Computed values

According to HSE06, Ti4Sr3Cs2O11F2 [Fmm2, orthorhombic] has a computed band gap of 3.45 eV.
At the r2SCAN+U level, nickel orthovanadate [P4332, cubic] shows a computed band gap of 2.53 eV. Experimentally, Ni3V2O8 (Kagome staircase, commensurate antiferromagnetic state, Cmce) has a band gap of 2.35 eV (single crystal, 1.6 K, optical absorption).